First-principles data

trigonal Pb5Ge3O11 (space group P3, trigonal)
functional: HSE06+D3
isotropic shear modulus: 24.6 GPa
isotropic Young's modulus: 61.0 GPa
isotropic Poisson's ratio: 0.239
elastic constant C11: 70.0 GPa
elastic constant C12: 24.5 GPa
elastic constant C13: 17.0 GPa
lab value: shear modulus 23.91 GPa (trigonal, single crystal, 298 K, Hill average of single-crystal constants, adiabatic, resonance), Poisson's ratio 0.249 (trigonal, single crystal, 298 K, Hill average of single-crystal constants, adiabatic, ultrasonic pulse), C11 68 GPa (298 K, ultrasonic), C12 25.7 GPa (298 K, ultrasonic), C13 18.9 GPa (298 K, ultrasonic)